Calculations on In3PAs2 (space group Imm2) with DFT-PBEsol yield a formation energy of -0.19 eV per atom.
Calculations on Zn₂AsBr (space group R3m, No. 160) with PET-OMat-S (machine-learned potential) (remark: doubtful: it relaxed to a cell whose proportions differ from the given one's by over 8%) yield an elastic constant C44 of 12.46 GPa.
Calculations on Fe₄SnSi₃ (space group R3, No. 146) with revPBE (remark: doubtful: it includes the strain energy of another functional's geometry) yield a formation energy of -0.14 eV per atom.
Calculations on Fe2CuNi (space group R-3m) with DFT-PBEsol yield a net magnetic moment of 1.39 μB per atom.
With rev-vdW-DF2, we obtain for Pb₃Si₅ (space group P3m1, No. 156) a computed band gap of 0.00 eV.
Calculations on Mn6PbGe (space group P4/mmm) with revPBE (remark: not the ground state) yield a density of states within about 0.2 eV of the Fermi level of 0.945 states/eV per atom, a spin polarisation near the Fermi level of -29.31 % and a largest spin moment on one atom of 2.368 μB.
With DFT-PBE, we obtain for L12 TiZn3 (space group Pm-3m) an elastic constant C44 of 88.07 GPa, a Poisson's ratio (Hill average) of 0.284, a longitudinal speed of sound in a polycrystal of 5.149 km/s, a transverse speed of sound in a polycrystal of 2.828 km/s and an elastic Debye temperature of 380.9 K.
With PW91, we obtain for TiSiO₄ (space group F4̄3m, No. 216) (strained +2.4% in shear between [110] and [001]) a computed smallest direct gap of 4.068 eV.
Calculations on InBSeF4 (space group F-43m) with SevenNet-l3i5 (machine-learned potential) yield a volume of 15.1 Å³ per atom.
With DFT-PBEsol, we obtain for HfVTi₂O₈ (space group Cmm2, No. 35) (+0.5% (100) biaxial strain) a net magnetic moment of 0.08 μB per atom.
With DFT-PBE, we obtain for PbCaZr₂O₆ (space group Cmmm, No. 65) a hole mass (harmonic mean over directions) of 0.539 m_e, a shear modulus (Hill average) of 81.86 GPa, a Young's modulus (Hill average) of 207.5 GPa, a Poisson's ratio (Hill average) of 0.267 and a longitudinal speed of sound in a polycrystal of 6.427 km/s.
With PBEsol+D3(BJ), we obtain for CsCl-type AgMg a bulk modulus of 84 GPa. Measurements on it find a bulk modulus of 66 GPa.
Calculations on InSbSe2Te (space group R3m) with DFT (LDA) yield a volume of 26.3 Å³ per atom.
Calculations on Si₃C (space group R3m, No. 160) (-1% [0001] uniaxial strain) with DFT-PBEsol yield a lattice constant c of 17.87 Å.
With DFT-PBE, we obtain for a sheet of W2Se3S (+2.4% biaxial strain in its plane) (remark: doubtful) an electron affinity of 3.85 eV.
Calculations on TiOF2 (space group P4/mmm) (at 3 GPa) with DFT-HSE06 yield a computed band gap of 3.84 eV. Measurements on TiOF2 (cubic, Pm-3m) at ambient pressure find a band gap of 2.97 eV (powder, UV-Vis diffuse reflectance).